Calculated properties

Calculations on PbB2SnO6 (space group R-3) (+2% uniaxial strain along [0001]) with PET-OMAD-S (machine-learned potential) yield a V/N of 12 Å³/atom.
Calculations on La2PtGa (space group P4/mmm) with HSE (remark: doubtful) yield a near-Fermi-level density of states (DOS, window half-width ≈ 0.2 eV) of 0.530 states/eV per atom.
With r²SCAN+rVV10, we obtain for VNi2Ag (space group P4/mmm, #123) a formation energy from the elements of 0.1 eV per atom.
With PET-OMat-S (machine-learned potential), we obtain for IrCo4 (space group I4/m, #87) a second-order elastic constant C44 of 139.5 GPa, a Hill-averaged Poisson ratio of 0.212, a longitudinal acoustic velocity (polycrystalline average) of 4.659 km/s, a S-wave velocity of the polycrystalline material of 2.816 km/s and a Debye characteristic temperature from elastic data of 408.5 K.
With optB88-vdW, we obtain for NbBSe (space group R-3m, #166) (+1.5% uniaxial strain parallel to [1-100]) a near-Fermi-level density of states (DOS, window half-width ≈ 0.2 eV) of 0.228 states/eV per atom.
With PET-MAD-S 1.6 (machine-learned potential), we obtain for Ca3SiO (space group Imma, #74) (-3.6% uniaxial strain parallel to [010]) a V/N of 20 Å³/atom. Experiment gives unstrained Ca3SiO (Pnma) a volume of 20.98 Å³/atom (diffraction).
With GGA-PBEsol, we obtain for wurtzite SiGe (space group P63mc) (+2.4% shear strain between [11-20] and [0001]) a strain energy per atom of 1.709 meV atom⁻¹ and a shearing stress (τ) of 1.074 GPa.
Calculations on Ge3C (space group P-4m2, #115) with r²SCAN yield a formation energy from the elements of 0.5 eV per atom.
With HSE, we obtain for Cs2K2Mg4Bi3Sb (space group I4mm, #107) a frequency of the lowest Γ-point optical mode (negative values denote imaginary frequencies) of 50.91 cm-1.
With PET-OMat-S (machine-learned potential), we obtain for Cs2Na3LiBiAs (space group Pm, #6) (remark: without LO-TO splitting) a highest Γ-point phonon frequency of 258 cm-1.
With AM05, we obtain for Cu2AsTe (space group P-6m2, #187) a formation energy from the elements of 0.1 eV per atom.
Calculations on PdAgZn2 (space group Fm-3m) with AM05 (remark: without LO-TO splitting) yield a highest Γ-point phonon frequency of 211 cm-1.
Calculations on MgSc2SnO6 (space group R3) with MACE-MPA-0 (machine-learned potential) yield a shear modulus (VRH average) of 77.16 GPa, a VRH Young's modulus of 198.2 GPa, a second-order elastic constant C11 of 273.9 GPa, a second-order elastic constant C12 of 122.4 GPa, a second-order elastic constant C13 of 91.10 GPa and a second-order elastic constant C33 of 233.5 GPa.
With GGA-PBEsol, we obtain for ScIn3 (space group Fm-3m, #225) a V/N of 24 Å³/atom. Experiment gives ScIn3 (Pm-3m) a volume of 22.18 Å³/atom (diffraction).
Calculations on CaAgSeCl (space group R-3m, #166) ((0001) plane strained biaxially by -1.5%) with HSE06+D3 yield a calculated E_g (direct) of 2.613 eV, a strain energy per atom of 2.623 meV atom⁻¹ and an average in-plane stress (σ_xx + σ_yy)/2 (tensile > 0) of -1.236 GPa.
Calculations on Ag2ZnGeS4 (space group I-42m, #121) with HSE yield an electron band mass of 0.20 m_e.
With OFR2, we obtain for HfTi2B6 (space group P6/mmm, #191) a near-Fermi-level density of states (DOS, window half-width ≈ 0.2 eV) of 0.137 states/eV per atom.
With optB86b-vdW, we obtain for In4AlPSb4 (space group R3m, #160) a near-Fermi-level density of states (DOS, window half-width ≈ 0.2 eV) of 0.041 states/eV per atom.
With GGA-PBEsol, we obtain for Ca8N2Bi2TeSe (space group Amm2) (remark: doubtful) a direction-averaged optical dielectric constant of 8.942 and a mean long-wavelength refractive index of 2.990.
Calculations on rutile-type chromium dioxide with PBEsol+DMFT (remark: not the ground state) yield a largest local d moment surviving at long times in the paramagnet of 1.902 Bohr magnetons and a maximum instantaneous local moment of a d shell of 2.347 Bohr magnetons.
With rVV10, we obtain for Zr2TiSSe5 (space group Cm, #8) (under 1 GPa) (remark: without LO-TO splitting) a highest Γ-point phonon frequency of 301 cm-1.
With RPA@PBEsol, we obtain for ScMnNi4 (space group F-43m) (remark: doubtful: it includes the strain energy of another functional's geometry) a formation energy from the elements of -0.3 eV per atom.
With r²SCAN, we obtain for TaNb5S6 (space group P-31m) a V/N of 16 Å³/atom.
With rMS-RPBEl, we obtain for Ra4BiP3H4 (space group R3m) a V/N of 30 Å³/atom.